First-principles data

compound  symmetry  case  functional  remark  E_vac − E_VBM [eV]  experimental value
antifluorite dipotassium monosulfide (111) surface  -  17.0-Å-thick slab  HSE06@PBE  -  3.95  -
SnPbSe2  -  two-dimensional crystal  PBEsol  -  4.21  -
zinc blende magnesium selenide (110) surface  -  6.3-Å-thick slab  PBE+D3(BJ)+SOC  -  5.91  -
wurtzite cadmium monosulfide (10-10) surface  -  10.7-Å-thick slab  PBE  -  5.89  CdS (P63mc): ionisation energy 7.26 eV (photoemission)
InGaAsP (11-20) surface  P3m1  6.2-Å-thick slab  r²SCAN+D4  -  5.62  -
α-GeTe  R3m  (11-20) surface, 10.4 Å film  optB88-vdW  -  4.75  -
beta-indium(II) selenide  -  two-dimensional crystal, 3-layer  LDA  -  5.65  -
In2CS  P3m1  (11-20) surface, 3.8 Å film  LDA  -  5.50  -
TiSiN2O (010) surface  Cc  5.8-Å-thick slab  PBEsol  -  5.29  -
Al2InGa3Sb6  Cm  (010) surface, 19.7 Å film  PBEsol  -  4.59  -
lead monoselenide (PbSe)  Cmcm  two-dimensional crystal, 1-layer  PBE  -  4.42  -
TlBiTe2  R-3m  (10-10) surface, 6.6 Å film  HSE03  doubtful: the step to a band edge, which was taken from another method's bands, may not hold here  4.60  -